Experimentally, KAsO2 (Pbcm) has a volume of 18.03 Å³/atom (diffraction). According to PBEsol, KAsO2 in No. 57 has a volume of 17.9 Å³/atom. When unstrained AgCl (Fm-3m) is measured, the volume is 21.33 Å³/atom (diffraction). At the PET-MAD-S 1.6 (machine-learned potential) level, rock-salt AgCl in Fm-3m (+1% biaxial strain in the (001) plane) shows a volume of 21.6 Å³/atom. At the SevenNet-l3i5 (machine-learned potential) level, MgCdAlGa3O8 in No. 160 shows a volume of 11.1 Å³/atom. At the PBE level, GaAl4P5 in R3m shows a volume of 20.9 Å³/atom. As measured, unstrained Ta2O5 (Pmmm) has a volume of 12.73 Å³/atom (diffraction). At the PBE level, Ta2O5 in No. 59 (+1.5% biaxial strain in the (100) plane) shows a volume of 14.4 Å³/atom. At the PET-MAD-S 1.6 (machine-learned potential) level, In3AuSn in No. 8 (-2.4% biaxial strain in the (001) plane) shows a volume of 24.2 Å³/atom. According to revPBE+D3(BJ), Rb2PbSnCl6 in No. 123 has a volume of 35.4 Å³/atom. According to PBEsol, ordered Sn0.5Si0.5O2 in No. 141 has a volume of 10.7 Å³/atom. As measured, Cs (Im-3m) has a volume of 110.45 Å³/atom (5 K, diffraction). According to PW91, bcc Cs has a volume of 115.4 Å³/atom. According to PBEsol, ordered NiP0.5As0.5 in No. 12 (+2.4% biaxial strain in the (100) plane) has a volume of 13.3 Å³/atom. Experiment gives ThRh2 (P63/mmc) at ambient pressure a volume of 18.09 Å³/atom (diffraction). According to r²SCAN+SOC, ThRh2 in No. 194 (at 3 GPa) has a volume of 18.6 Å³/atom. At the GFN1-xTB (tight binding) level, SnSi7 in Amm2 (+2% biaxial strain in the (001) plane) shows a volume of 23.4 Å³/atom. According to PBE, Cr3FeSi4 in No. 146 has a volume of 11.9 Å³/atom. According to PBE, ordered SnS0.5Te0.5 in No. 123 has a volume of 29.3 Å³/atom. Experiment gives Ag5PS4Cl2 (Amm2) a volume of 21.53 Å³/atom (diffraction). According to PBE, Ag5PS4Cl2 in No. 38 has a volume of 22.2 Å³/atom. According to MACE-MPA-0 (machine-learned potential), PbSrZr2O6 in No. 123 has a volume of 14.8 Å³/atom.